Calculated properties

SrZnO2 in Pnma (at 8 GPa) was studied in rigid-ion Morse (force field) (remark: without LO-TO splitting), where its top optical phonon equals 794 cm⁻¹. InAu2Sb in Pm (-0.75% uniaxial strain along [010]) was studied in r2SCAN (remark: without LO-TO splitting), where its top optical phonon equals 142 cm⁻¹. Within r2SCAN, KAgC2 in P4/mmm (remark: without LO-TO splitting) is found to have a top optical phonon of 2014 cm⁻¹. Experimentally, it has a highest zone-centre phonon of 1963 cm⁻¹ (Raman). Within optPBE-vdW, Ag2ScInBr6 in R3, rhombohedral (remark: without LO-TO splitting) is found to have a top optical phonon of 208 cm⁻¹. Mg2CdZnTe4 in Amm2, orthorhombic was studied in r²SCAN+D3(BJ) (remark: without LO-TO splitting), where its top optical phonon equals 273 cm⁻¹. Within BLYP+D3, HgO in P3221, trigonal (+1.5% biaxial strain in the (11-20) plane) (remark: without LO-TO splitting) is found to have a top optical phonon of 503 cm⁻¹. Within PBEsol, Cs2PbBrI3 in Immm (-0.8% biaxial strain in the (001) plane) (remark: without LO-TO splitting) is found to have a top optical phonon of 118 cm⁻¹. TiCr5 in C2/m (-2.4% biaxial strain in the (010) plane) was studied in HSEsol (remark: without LO-TO splitting), where its top optical phonon equals 404 cm⁻¹.